Calculated properties

PET-OMAD, harmonic, on a structure that the potential relaxed and DFT didn't run on pyrochlore Y2Ti2O7 (remark: without LO-TO splitting) finished: top optical phonon = 759 cm⁻¹
r²SCAN+D3 run on Sr2Bi2O5 [Pnma, orthorhombic] finished: volume = 18.6 Å³ per atom
BLYP run on Yb2Ni12P7 [P-6] finished: lattice constant a = 9.220 Å, lattice constant c = 3.767 Å [measured: a = 9.051, c = 3.658 Å (diffraction)]
hybrid DFT (HSE06) run on YGa [Cmcm, orthorhombic] finished: net moment = 0.00 μB per atom
r²SCAN0 run on scheelite-type KIO4 finished: electronic permittivity = 2.48
DFT-PBEsol run on orthorhombic Ag8SnSe6 finished: volume = 22.1 Å³ per atom [measured: volume = 22.80 Å³/atom (diffraction)]
PBE+U run on BaNiF4 [Cmc21] finished: lattice constant a = 4.205 Å, lattice constant b = 14.910 Å, lattice constant c = 5.910 Å [measured: a = 4.14 Å (on the paper's own axes)]
vdW-DF3-opt2 run on iseite (Mn2Mo3O8) finished: energy of formation = -1.97 eV per atom
mBJ run on zinc-blende InAs [F-43m, cubic], after r2SCAN+rVV10 structural relaxation finished: computed band gap = 0.56 eV [measured: band gap = 0.36 eV (sphalerite, at Γ)]
hybrid DFT (HSE06) run on KBaB5O9 [P21/c, monoclinic] finished: energy of formation = -2.66 eV per atom
rVV10 run on YNiSi3 [Cmmm, orthorhombic] finished: energy of formation = -0.59 eV per atom
rev-vdW-DF2 run on RbCaF3 [Pm-3m, cubic] finished: volume = 17.8 Å³ per atom [measured: volume = 17.56 Å³/atom (diffraction)]
vdW-DF-cx run on cubic perovskite KMnF3 [Pm-3m] finished: energy of formation = -2.62 eV per atom
PBE0 run on trirutile ZnTa2O6 finished: volume = 11.5 Å³ per atom [measured: ZnTa2O6 (Pbcn): volume = 11.32 Å³/atom (diffraction)]
RPBE run on Rb2AgVS4 [Fddd] finished: energy of formation = -0.96 eV per atom
DFT-PBE run on Zr2InC MAX phase [P63/mmc] finished: volume = 18.5 Å³ per atom
DFT (r2SCAN) run on permingeatite (Cu3SbSe4) finished: lattice constant a = 5.660 Å, lattice constant c = 11.280 Å [measured: a = 5.654, c = 11.256 Å (tetragonal)]
RPBE run on magnesite (MgCO3) [R-3c, rhombohedral] finished: elastic constant C33 = 129 GPa, elastic constant C44 = 42.0 GPa, elastic constant C66 = 74.3 GPa [measured: C33 = 153.7 GPa (Brillouin spectroscopy), C44 = 59.7 GPa (Brillouin spectroscopy), C66 = 93 GPa (Brillouin scattering)]
optB86b-vdW run on B19 TiPt [Pmma, orthorhombic] finished: energy of formation = -0.94 eV per atom
PBE0 run on Mo5Ge3 [P63/mcm] finished: spin moment of Mo = 0.54 μB
BEEF-vdW run on orthorhombic InVO4 finished: isotropic shear modulus = 41.1 GPa, isotropic Young's modulus = 105 GPa, isotropic Poisson's ratio = 0.274, elastic constant C11 = 188 GPa, elastic constant C12 = 59.0 GPa, elastic constant C13 = 62.5 GPa
hybrid DFT (HSE06) run on hexagonal MgB2 finished: energy of formation = -0.13 eV per atom [measured: formation enthalpy = -55.66 kJ/mol (calorimetry)]
r²SCAN+D3 run on UO2 [Fm-3m, cubic] finished: computed least direct gap = 0.45 eV [measured: band gap = 2.3 eV]
r²SCAN+D3 run on ZrB12 [Fm-3m, cubic] finished: volume = 7.7 Å³ per atom [measured: volume = 7.81 Å³/atom (140 K, diffraction)]